Within revPBE, NiCuAl<sub>2</sub> (P4/mmm, no. 123) (+3% [001] uniaxial strain, lateral dimensions fixed) is found to have a near-Fermi-level density of states (DOS, window half-width ≈ 0.2 eV) of 0.239 states/eV per atom, an average electron speed at the Fermi level of 8.999 10⁵ m/s, a strain energy per atom of 5.727 meV atom⁻¹ and a stress along the uniaxial loading direction (positive for tension) of 4.552 GPa.

Within PBE+D3(BJ), WSeTe (P-6m2, no. 187) is found to have a volume per atom of 22 Å³ per atom.

Within SCAN, Li<sub>3</sub>SbNi<sub>2</sub>O<sub>6</sub> (C2/m, no. 12) (C2/m atomic arrangement with 67% mixed pairs) is found to have a theoretical VBM–CBM gap of 2.6 eV.

Within DFT (PBE), Cr<sub>2</sub>CoPb (Fm-3m, no. 225) is found to have a crystallographic density D<sub>x</sub> of 9.511 g/cc, an average nearest-neighbor distance of 2.758 angstrom, a lattice parameter along the a axis of 6.370 angstrom and a mean Pb-site bond distance (CN = 8) of 2.758 angstrom.

Ba<sub>2</sub>CaWO<sub>6</sub> (barium calcium tungsten oxide) (I4/m, no. 87) was studied in DFT (PBE) (remark: doubtful), where its reciprocal of the direction-averaged inverse hole effective mass equals 5.573 m_0.

Within DFT (PBEsol), ordered WGe<sub>0.5</sub>Si<sub>1.5</sub> (Amm2, no. 38) (ε<sub>biax</sub> = -1.5% in the (100) plane) is found to have a largest W–ligand distance in the first coordination shell of 2.648 angstrom and a strain perpendicular to the (100) plane of 0.535 %.

Within WC, Li<sub>2</sub>LaAl (Fm-3m, no. 225) is found to have a theoretical VBM–CBM gap of 0.0 eV.

RuNi<sub>3</sub>Ge<sub>3</sub>Si (Pm, no. 6) was studied in DFT (PBEsol), where its theoretical VBM–CBM gap equals 0.0 eV.

layered hexagonal aluminium nitride (P6<sub>3</sub>/mmc, no. 194) was studied in B3LYP, where its theoretical direct gap E<sub>g</sub>,dir equals 5.177 eV. In experiments on AlN (F-43m), the smallest direct gap is 5.93 eV (film, spectroscopic ellipsometry).

Within DFT (PBE), ordered GaSb<sub>0.25</sub>As<sub>0.5</sub>P<sub>0.25</sub> (P-42m, no. 111) (ε<sub>biax</sub> = +2% in the (001) plane) is found to have a lattice parameter along the a axis of 5.933 angstrom, a c of 5.695 angstrom, a crystallographic density D<sub>x</sub> of 4.817 g/cc, an average nearest-neighbor distance of 2.497 angstrom, a d<sub>min</sub>(As–first shell) of 2.528 angstrom and a largest As–ligand distance in the first coordination shell of 2.528 angstrom.

Within DFT (PBE), Al2Pd2Sm (I4/mmm) (in the SmPd2Ga2 lattice) is found to have a magnetic moment per atom of 1.2 Bohr magnetons per atom.

Within DFT (PBE), Pr<sub>3</sub>GaC (Pm-3m, no. 221) is found to have a volume per atom of 24 Å³ per atom.